How well do first-principles methods describe RbLiO (Pnma)?

Volume
- calculated, rev-vdW-DF2: 16.97 Å³/atom
- calculated, SevenNet-0 (machine-learned potential): 18.01 Å³/atom
- calculated, DFT (PBE): 17.76 Å³/atom
- calculated, r²SCAN+U: 16.86 Å³/atom
- calculated, MACE-MPA-0 (machine-learned potential): 17.86 Å³/atom
- calculated, r2SCAN meta-GGA: 16.86 Å³/atom
- calculated, HSE06 hybrid DFT: 17.05 Å³/atom
- calculated, r²SCAN+rVV10: 16.49 Å³/atom
- calculated, optB86b-vdW: 16.85 Å³/atom
- calculated, DFT (PBEsol): 16.64 Å³/atom
- measured: 17.11 Å³/atom (diffraction)